dolomite calcium magnesium carbonate (R-3) | revTPSS | isotropic shear modulus 44.8 GPa | isotropic Young's modulus 115 GPa | isotropic Poisson's ratio 0.289 | elastic constant C11 198 GPa | elastic constant C12 66.6 GPa | elastic constant C13 57.0 GPa; vs measured: shear modulus = 45 GPa (dolomite, isotropic polycrystal average), Young's modulus = 116.6 GPa (dolomite), Poisson's ratio = 0.292 (trigonal, 298 K, Hill average from measured single-crystal stiffnesses, ultrasonic pulse), C11 = 204.1 GPa (Brillouin scattering), C12 = 71 GPa (dolomite, 298 K), C13 = 57.4 GPa (dolomite)
HoVO4 (holmium orthovanadate) (I41/amd) | vdW-DF-cx | isotropic shear modulus 53.0 GPa | isotropic Young's modulus 141 GPa | isotropic Poisson's ratio 0.335 | elastic constant C11 263 GPa | elastic constant C12 52.5 GPa | elastic constant C13 88.0 GPa; vs measured: C11 = 246.4 GPa
Mg3Al2Si3O12 (Ia-3d) | vdW-DF3-opt2 | isotropic shear modulus 88.0 GPa | isotropic Young's modulus 224 GPa | isotropic Poisson's ratio 0.274 | elastic constant C11 285 GPa | elastic constant C12 105 GPa | elastic constant C13 105 GPa; vs measured: shear modulus = 92 GPa (295 K, Voigt-Reuss-Hill average of measured elastic constants), Poisson's ratio = 0.27 (pyrope, 298 K), C11 = 296.2 GPa (pyrope, garnet, single crystal, 298 K), C12 = 111.1 GPa (pyrope, garnet, single crystal, 298 K)
InNbO4 (P2/c) | vdW-DF3-opt2 | isotropic shear modulus 63.9 GPa | isotropic Young's modulus 170 GPa | isotropic Poisson's ratio 0.333 | elastic constant C11 245 GPa | elastic constant C12 143 GPa | elastic constant C13 142 GPa